{"formula": "weberite-type Dy₃TaO₇", "sg": "C222₁", "xc": "r2SCAN", "remark": "4f moments left out", "total magnetic moment per atom [μB/atom]": 0.00}
{"formula": "h-gallium telluride", "xc": "r2SCAN+rVV10", "elongation of the equilibrium crystal habit": 1, "Wulff shape flatness": 4.68, "Wulff area fraction of the main facet family [%]": 70, "Wulff-averaged surface energy [J m⁻²]": 0.28, "E_f of a 5 nm nanoparticle [eV/atom]": -0.315, "particle sphericity from the Wulff construction": 0.64}
{"formula": "BaZnGa₃(112) surface", "sg": "I4mm", "xc": "r2SCAN", "surface energy γ [J m⁻²]": 0.72}
{"formula": "Sr2PdO3", "sg": "Immm", "xc": "r2SCAN+rVV10", "density ρ [g cm⁻³]": 6.13, "formation energy ΔE_cp relative to the most competing phases [meV/atom]": -39, "energy of cohesion [eV/atom]": 5.15, "expt.": "density 6.06 g/cm³ (X-ray density, X-ray powder diffraction)"}
{"formula": "Y₄ThN₄", "sg": "I4/m", "xc": "r2SCAN", "proportion of the equilibrium crystal habit covered by {001} faces [%]": 33.7}
{"formula": "Al₂SeO₆(210) surface", "sg": "P4₂/mnm", "xc": "r2SCAN", "remark": "may be polar", "surface energy γ [J m⁻²]": 1.51}
{"formula": "Ho₄CdS₂", "sg": "Cmcm", "xc": "r2SCAN", "density ρ [g cm⁻³]": 8.17, "formation energy ΔE_cp relative to the most competing phases [meV/atom]": 1, "electronic DOS g(E_F) [per eV per atom]": 0.64}
{"formula": "Ag₁₆Sn₇MoTe₁₆Se₈", "sg": "Pm", "xc": "r2SCAN+rVV10", "cell volume per atom [Å3/atom]": 30.7}
{"formula": "Sr3W2O9", "sg": "C2/c", "xc": "HSE06", "computed min. direct gap [eV]": 4.45, "computed band-gap energy (incl. SOC) [eV]": 4.39, "density ρ [g cm⁻³]": 7.08, "formation energy ΔE_cp relative to the most competing phases [meV/atom]": 29}
{"formula": "strontium aluminate (SrAl₂O₄)", "sg": "P6₃", "xc": "r2SCAN", "cell volume per atom [Å3/atom]": 13.7, "expt.": "volume 13.96 Å³/atom (diffraction)"}
{"formula": "Sr2Sb2O7", "sg": "Imma", "xc": "r2SCAN", "r2SCAN high-frequency relative permittivity": 3.71}
{"formula": "Sc₂WO₆", "sg": "P4₂/mnm", "xc": "r2SCAN", "shear modulus G [GPa]": 94, "E-modulus [GPa]": 244}
{"formula": "Hf3ZrN", "sg": "Cm", "case": "(001) surface", "xc": "r2SCAN", "remark": "on the first side of (001), with the saddle 0.34 eV below the gas", "r2SCAN activation energy for H₂ dissociation from the gas phase [eV]": 0}
{"formula": "LiSrIn₄", "sg": "Cmcm", "xc": "r2SCAN+rVV10", "total magnetic moment per atom [μB/atom]": 0.00}
{"formula": "InSi₂Sb(112) surface", "sg": "I4̄2d", "xc": "r2SCAN+rVV10", "surface energy γ [J m⁻²]": 0.80}
{"formula": "Mg₂GeSe₄", "sg": "I4̄2m", "xc": "r2SCAN+rVV10", "cell volume per atom [Å3/atom]": 27.1}